DFT results

Task: estimate the r2SCAN result for ordered LiIn0.5Al0.5Te2 in I-4.
Answer: cell volume per atom 31.7 Å³/atom

Q: What does r2SCAN+D4 give for silver subfluoride (Ag2F) in P-3m1?
A: The cell volume per atom is 14.6 Å³/atom.
As measured, it has a volume of 14.56 Å³/atom (diffraction).

Task: estimate the r2SCAN result for the (1 1 6) surface plane of Mn3Co4Ga in I4/mmm.
Answer: surface energy per unit area 2.24 J m-2

Task: estimate the r2SCAN+rVV10 result for NaMgBi2 in I4/mmm.
Answer: net spin moment 0.00 μB/atom

Q: What does r2SCAN give for Mg2ZnO3 in Cmc2_1?
A: The E_f is -2.46 eV atom⁻¹.

Q: What does r2SCAN give for ScCo3C in Pm-3m?
A: The net spin moment is 0.64 μB/atom.

Q: What does Boltzmann equation in r2SCAN give for CrTiVS4 in Cm?
A: The wave-like tunneling fraction of the lattice thermal conductivity at 300 K from the Boltzmann transport equation with r2SCAN is 1.36 % and the mean phonon Γ/ω at 300 K (r2SCAN BTE) is 1.05 %.

Q: What does HSE06 give for CaSc2Se4 in Fd-3m?
A: The calculated electronic band gap is 2.62 eV.